## scheelite-type O$_4$SrW
RPBE results
volume: 16.1 Å³/atom

## perovskite potassium zinc trifluoride (space group Pm-3m)
B3LYP results
volume: 13.8 Å³/atom
observed: volume 13.29 Å³/atom (diffraction)